First-principles data

When Al2TiLa3O9 (space group P4/mmm, no. 123) (uniaxial strain ε = +1% along [110]) is calculated with DFT (PBE), the average volume per atom is 11.6 Å³ per atom. We ran DFT (PBE) on chalcopyrite AgAlSe2 (space group I-42d) (-4.5% biaxial strain in the (100) plane) and found that its average volume per atom is 24.3 Å³ per atom. Experimentally, unstrained AgAlSe2 (I-42d) has a volume of 23.83 Å³/atom (diffraction). We ran DFT (PBEsol) on cubic lead titanate (relaxed from Pm-3m) and found that its average volume per atom is 12.1 Å³ per atom. Measurements on PbTiO3 (P4mm) find a volume of 12.63 Å³/atom (diffraction). When rhombohedral barium titanate (biaxially strained by -1.2% in the (0001) plane) is calculated with rigid-ion Morse (force field) (remark: doubtful), the average volume per atom is 12.6 Å³ per atom. When unstrained BaTiO3 (R3m) is measured, the volume is 12.83 Å³/atom (diffraction). We ran GFN1-xTB (tight binding) on SiSn (space group P3m1, no. 156) and found that its average volume per atom is 27.0 Å³ per atom. When SnSSe (space group P-3m1) is calculated with rVV10, the average volume per atom is 25.3 Å³ per atom. We ran PET-OMat-S (machine-learned potential) on PdNiCoWSi8 (space group R3m, no. 160) and found that its average volume per atom is 14.5 Å³ per atom. When Cd2OS (space group P3m1, no. 156) is calculated with PET-OMat-S+D3(BJ) (machine-learned potential), the average volume per atom is 20.7 Å³ per atom. We ran DFT-LDA on Sn4C3Ge (space group Pmm2, no. 25) and found that its average volume per atom is 17.9 Å³ per atom. We ran EAM (force field) on FeCo2Ni (space group P2/m) and found that its average volume per atom is 11.2 Å³ per atom. When cadmium thiogallate (CdGa2S4) is calculated with r2SCAN meta-GGA, the average volume per atom is 22.9 Å³ per atom. Experimentally, it has a volume of 22.37 Å³/atom (diffraction). When MoNb2HfSi4 (space group Pmmm, no. 47) (10 GPa) is calculated with PET-MAD-S 1.6 (machine-learned potential), the average volume per atom is 14.9 Å³ per atom. When PtHfS4 (space group P3m1, no. 156) is calculated with PET-OMat-S+D3(BJ) (machine-learned potential), the average volume per atom is 20.1 Å³ per atom. When MoW5N6 (space group P-6m2, no. 187) (20 GPa) is calculated with DFT-LDA, the average volume per atom is 9.5 Å³ per atom. When Zn2GeSiN4 (space group Pc) (-2.4% uniaxial strain along [001]) is calculated with PET-MAD-S 1.6 (machine-learned potential), the average volume per atom is 10.7 Å³ per atom. When Co3NiSi8 (space group C2/m) (-0.5% biaxial strain in the (001) plane) is calculated with DFT (PBE), the average volume per atom is 12.8 Å³ per atom. When Al2YLaO6 (space group R32, no. 155) is calculated with DFT (PBE), the average volume per atom is 10.8 Å³ per atom. When ZrHfN2 (space group P-6m2, no. 187) (biaxially strained by -1.6% in the (0001) plane) is calculated with DFT-LDA, the average volume per atom is 11.1 Å³ per atom. We ran PET-OMAD-S (machine-learned potential) on BaPb3 (space group R-3m) (-2.25% biaxial strain in the (0001) plane) and found that its average volume per atom is 31.7 Å³ per atom. We ran r2SCAN meta-GGA on Cs4As3Cl3 (space group Cm, no. 8) (biaxially strained by +1% in the (001) plane) and found that its average volume per atom is 42.8 Å³ per atom. We ran rigid-ion Morse (force field) on Ba2TiSnO6 (space group P4mm) (remark: doubtful) and found that its average volume per atom is 13.4 Å³ per atom. When Tl3InC3 (space group P-6m2, no. 187) is calculated with PET-MAD-S 1.6 (machine-learned potential), the average volume per atom is 20.0 Å³ per atom. When PtRhO4 (space group Cmmm, no. 65) is calculated with SevenNet-0 (machine-learned potential), the average volume per atom is 11.1 Å³ per atom. We ran DFT (PBEsol) on MoV2TiN4 (space group P-3m1, no. 164) (P-3m1 ordered phase, 9% dissimilar pairs) and found that its average volume per atom is 9.0 Å³ per atom. When CoPt3Ge2Si2 (space group Pm, no. 6) is calculated with DFT (PBEsol), the average volume per atom is 14.6 Å³ per atom. We ran DFT (PBEsol) on TiAl (space group P-6m2) and found that its average volume per atom is 16.2 Å³ per atom. We ran MACE-MPA-0 (machine-learned potential) on Hf2P (space group P-62m, no. 189) (biaxially strained by -3% in the (0001) plane) and found that its average volume per atom is 17.3 Å³ per atom. When Zn3Bi2 (space group Pn-3m) is calculated with MACE-MPA-0 (machine-learned potential), the average volume per atom is 28.3 Å³ per atom. When MoNbHf2N4 (space group P3m1, no. 156) (biaxially strained by -1.6% in the (0001) plane) is calculated with DFT (PBE), the average volume per atom is 11.0 Å³ per atom. When MgAl2O4 (space group Imma) (-1.2% biaxial strain in the (010) plane) is calculated with DFT (PBE), the average volume per atom is 9.4 Å³ per atom. Measurements on unstrained MgAl2O4 (Fd-3m) find a volume of 9.42 Å³/atom (diffraction). When Ga4Mn (space group Im-3m, no. 229) (uniaxial strain ε = -3% along [110]) is calculated with CHGNet 0.3.0 (machine-learned potential), the average volume per atom is 17.7 Å³ per atom. When NiPd2PtSi4 (space group P4mm, no. 99) (biaxially strained by -2.4% in the (001) plane) is calculated with MACE-MPA-0 (machine-learned potential), the average volume per atom is 13.3 Å³ per atom.